Simulation summary

Formula & Space group & Case & Functional & Volume [Å³ per atom] & experiment \\
\hline
TiWPd$_2$Si$_2$ & No. 11 & - & PBEsol & 14 & - \\
ZnSe & No. 136 & +0.75% (100) biaxial strain & r2SCAN & 24 & unstrained ZnSe (F-43m): volume 22.76 Å³/atom (diffraction) \\
Fe5Co2Pt & R3m & +4.5% biaxial strain in the (0001) plane & PBEsol & 12 & - \\
Sc$_2$Cu$_4$SiGeC$_2$ & No. 38 & - & r2SCAN+rVV10 & 13 & - \\
Tm$_2$O$_2$Se & No. 164 & - & PBEsol & 16 & - \\
COS & No. 160 & P = 1.5 GPa & rVV10 & 18 & - \\
VSi & P213 & - & r2SCAN & 13 & - \\
HfCrN & No. 129 & ε_[001] = +2%, uniaxial & PET-OMAD-S (machine-learned potential) & 12 & - \\
U2N2Te & I4/mmm & - & PBEsol & 18 & volume 19.80 Å³/atom (diffraction) \\
Ti$_4$CrFe$_3$ & No. 123 & - & PBEsol & 13 & - \\
Al$_3$ScO$_6$ & No. 148 & - & LAK & 10 & - \\
HfMo$_2$C$_2$ & No. 166 & - & PBEsol & 12 & - \\